## BaNbAsO6 (#149)
GGA-PBE results
formation energy: -2.29 eV per atom

## rhombohedral BaTiO3, uniaxial [0001] strain of +1.6%
CHGNet 0.3.0+D3(BJ) (machine-learned potential) results
volume: 13.2 Å³ per atom
expt.: unstrained BaTiO3 (R3m): volume = 12.83 Å³/atom (diffraction)

## Ni3Ag2CuSn2 intermetallic (#6)
r²SCAN results
volume: 14.7 Å³ per atom

## TaNbW2Mo2 intermetallic (#38), uniaxial [010] strain of -1%
GGA-PBEsol results
longest distance from Ta to its first shell of neighbours: 2.797 Å
mean transverse strain: 0.323 %

## indium gallium aluminum antimonide In2Ga3AlSb6 (#25), (100)-plane biaxial strain: -1.2%
GGA-PBEsol results
volume: 30.2 Å³ per atom

## LaMnPO (P4/nmm), at 4 GPa
SCAN results
remark: doubtful
mean electron effective mass: 3.34 electron masses

## Fe4Co3Pt intermetallic (#123)
PET-OMat-S (machine-learned potential) results
remark: without LO-TO splitting
highest zone-center phonon frequency: 281 cm⁻¹

## strontium rhodium oxide Sr2RhO4 (#139)
LDA+U results
density of states within about 0.2 eV of the Fermi level: 0.627 states/eV per atom
spin polarisation near the Fermi level: -6.97 %
largest spin moment on one atom: 0.219 μB

## B2NP (#156)
rev-vdW-DF2 results
mean electron effective mass: 0.42 electron masses

## barium strontium titanium oxide Ba2SrTi3O9 (#38), (001)-plane biaxial strain: +1.2%
MACE-MPA-0+D3(BJ) (machine-learned potential) results
energy relative to the unstrained cell: 3.830 meV/atom
mean in-plane stress, positive in tension: 3.920 GPa

## hafnium zirconium selenide HfZrSe4, nanosheet, uniaxially strained by +2% along a shortest lattice vector
LDA results
electron affinity: 5.35 eV

## beta-InSe (#194), (0001)-plane biaxial strain: +0.8%
LDA results
lowest optical phonon at the zone centre (negative if imaginary): 17.77 cm⁻¹

## glaserite-type K3NaSe2O8, uniaxial [1-100] strain of +1.5%
SCAN results
mean electron effective mass: 0.56 electron masses

## AgBP2S6, nanosheet, isotropic in-plane strain of +1.5%
MACE-MPA-0 (machine-learned potential) results
remark: without LO-TO splitting
highest zone-center phonon frequency: 633 cm⁻¹

## WTiSSe3 (#156), (0001)-plane biaxial strain: +2%
LDA results
density of states within about 0.2 eV of the Fermi level: 0.224 states/eV per atom
energy relative to the unstrained cell: 10.32 meV/atom
mean in-plane stress, positive in tension: 4.132 GPa

## cadmium tin magnesium oxide Cd3Sn2MgO6 (#99)
r²SCAN results
calculated band gap: 0.17 eV

## niobium titanium vanadium oxide NbTiV2O8 (#44)
LDA results
density of states within about 0.4 eV of the Fermi level: 0.418 states/eV per atom
spin polarisation near the Fermi level: 55.34 %
largest spin moment on one atom: 0.975 μB

## SnGeTe2 (#8)
LDA results
remark: without LO-TO splitting
highest zone-center phonon frequency: 149 cm⁻¹

## ideal beta-cristobalite GeO2
GGA-PBEsol results
volume: 20.9 Å³ per atom
expt.: GeO2 (P42/mnm): volume = 9.22 Å³/atom (diffraction)

## rutile-type ZrO2 (#136), (001)-plane biaxial strain: -0.5%
GGA-PBEsol results
lattice constant a: 4.829 Å
lattice constant c: 3.254 Å
density: 5.392 g/cm³
mean distance to the nearest neighbour: 2.089 Å
shortest distance from O to its first shell of neighbours: 2.089 Å
longest distance from O to its first shell of neighbours: 2.099 Å
expt.: unstrained ZrO2 (phase not stated): density = 6.1 g/cm³ (ceramic, approximate value)

## Al2PAs (#160)
GGA-PBEsol results
mean electron effective mass: 0.31 electron masses

## Pb2SiC (Cm)
r²SCAN results
density: 8.553 g/cm³
mean distance to the nearest neighbour: 2.234 Å
lattice constant a: 18.61 Å
lattice constant b: 3.300 Å
lattice constant c: 5.871 Å
β of the conventional cell: 101.8 °

## CoNi2Ru (P3m1)
GGA-PBEsol results
formation energy: 0.12 eV per atom

## MgZn2Se3 (P3m1)
GGA-PBE results
mean electron effective mass: 0.12 electron masses